compound  space group  system  theory  remark  result  experimental value
Nb2Zr2C3  R3m  -  HSE06  -  electronic density of states near the Fermi level (within about 0.2 eV) 0.305 states/eV per atom  -
BaCu2Te2  I4/mmm  -  HSE06  -  calculated band gap 0.84 eV  -
ordered Sc2Se1.5S0.5Te  C2  (010)-plane biaxial strain: -2%  PBEsol  doubtful  ⟨ε∞⟩ 12.65; direction-averaged n(0) 3.557  -
Cd3SSeTe  Cm  -  r2SCAN  without LO-TO splitting  highest-frequency Γ mode without LO–TO splitting 263 cm⁻¹  -
LaFeF6  Fm-3m  (110)-plane biaxial strain: -1.6%  PET-OMat-S (machine-learned potential)  -  energy difference ΔE with respect to the unstrained lattice 3.773 meV/atom; mean in-plane stress σ∥ (positive = tensile) -1.956 GPa  -
KBiO2  C2/c  -  r2SCAN  -  lowest optical-branch frequency at the BZ center (negative for an imaginary mode) 65.71 cm⁻¹; orientation-averaged phonon thermal conductivity at 300 K 2.339 W m⁻¹ K⁻¹; Tr(κL)/3 at 300 K with zero isotopic mass variance 2.342 W m⁻¹ K⁻¹  -
LaSbS2F2  Pmn21  +2.25% biaxial strain in the (001) plane, other dimensions held  r2SCAN  -  average nearest-neighbor distance 2.424 Å; longest La bond length in the first coordination shell 2.365 Å  -
TiGe  P6_3/mmc  -  SevenNet-0 (machine-learned potential)  -  volume 17.8 Å³/atom  -
La2InCuSi2  P-6m2  at the lattice parameters of La2AgCuSi2  HSEsol+SOC  -  electronic density of states near the Fermi level (within about 0.2 eV) 0.558 states/eV per atom  -
VPt  P4/mmm  (100) in-plane biaxial strain of +4.5%, no out-of-plane cell relaxation  PBEsol+SOC  -  electronic density of states near the Fermi level (within about 0.2 eV) 0.870 states/eV per atom; ⟨vF⟩ 3.825 10⁵ m/s  -
LaNiAs  I4_1md  at the lattice parameters of LaPtAs  r2SCAN  -  average nearest-neighbor distance 2.725 Å; mean Ni-site bond distance (CN = 3) 2.488 Å  -
ordered Ga0.25Al0.75Bi  P-4m2  -  AM05  -  volume 32.5 Å³/atom  -
Al3NPAs  P3m1  -  PET-OMAD-S (machine-learned potential)  -  G_Hill 37.11 GPa; polycrystalline Young's modulus (Hill) 98.03 GPa; second-order elastic constant C11 131.1 GPa; second-order elastic constant C12 68.28 GPa; second-order elastic constant C13 56.02 GPa; second-order elastic constant C33 207.4 GPa  -
ordered ZnS0.6Se0.2Te0.2  R3m  -  r2SCAN+D3(BJ)-ATM  -  volume 21.6 Å³/atom  -
tetragonal yttrium dicarbide  I4/mmm  -  N12  -  volume 13.4 Å³/atom  volume 13.95 Å³/atom (diffraction)
CuIn3Sb2S2  P-4m2  -  PBEsol  -  volume 27.1 Å³/atom  -
ordered Mg0.5Hg0.5F2  P4/mmm  -  PBEsol  -  formation energy from the elements -2.38 eV atom⁻¹  -
C2FNO  P-1  -  r2SCAN+D3(BJ)-ATM  -  formation energy from the elements -0.49 eV atom⁻¹  -
BeCdSSe  Pmc2_1  -  r2SCAN  -  static εr 9.1  -
LiHg2BSe4  I-4  (001)-plane biaxial strain: +1.5%  r2SCAN  -  energy difference ΔE with respect to the unstrained lattice 2.052 meV/atom; mean in-plane stress σ∥ (positive = tensile) 0.930 GPa  -
Cs2HgGeSe4  I-42m  -  HSE06  -  density 5.263 g/cm^3; average nearest-neighbor distance 2.723 Å; lattice parameter a 8.701 Å; lattice constant c 7.126 Å; mean Cs-site bond distance (CN = 14) 3.909 Å  -
ZnBiI  Cmcm  -1.6% uniaxial strain parallel to [001]  PBEsol0  doubtful  calculated band gap 1.22 eV  -
Cd2Sc3InO8  R-3m  (0001)-plane biaxial strain: -3.6%  PBEsol  -  energy difference ΔE with respect to the unstrained lattice 28.89 meV/atom; mean in-plane stress σ∥ (positive = tensile) -10.10 GPa  -
Sc2CdO4  R3m  -  r2SCAN+D3(BJ)-ATM  -  formation energy from the elements -3.02 eV atom⁻¹  -
CdZrSeO6  P312  at the lattice parameters of CdTiSeO6  HSE06  -  calculated band gap 3.59 eV  -
La2NiGa  Amm2  -  PBEsol  without LO-TO splitting  highest-frequency Γ mode without LO–TO splitting 226 cm⁻¹  -
SrHOI  P6_3mc  (0001)-plane biaxial strain: -1%  r2SCAN  -  volume 22.5 Å³/atom  -
TiVGe  P4/nmm  -  PBEsol  -  electronic density of states near the Fermi level (within about 0.2 eV) 0.539 states/eV per atom; second-order elastic constant C11 188.0 GPa; second-order elastic constant C12 196.7 GPa; second-order elastic constant C13 93.86 GPa; second-order elastic constant C33 335.8 GPa; second-order elastic constant C44 91.46 GPa  -
ordered Mg0.5Zn0.5SiP2  I-4  -  AK13  -  ⟨ε∞⟩ 7.401; direction-averaged n(0) 2.720  -
ordered Rb2KAu2Br0.5Cl0.5  Imm2  -  PBEsol  doubtful  ⟨ε∞⟩ 4.990; direction-averaged n(0) 2.234  -
Pb2Hg4Se3S3  P1  +2% biaxial strain in the (001) plane  PET-OMAD-S (machine-learned potential)  -  volume 29.5 Å³/atom  -
ordered Hg0.75Zn0.25Se0.25Te0.75  Pmm2  (001)-plane biaxial strain: +0.8%  r2SCAN  -  energy difference ΔE with respect to the unstrained lattice 0.557 meV/atom; mean in-plane stress σ∥ (positive = tensile) 0.337 GPa  -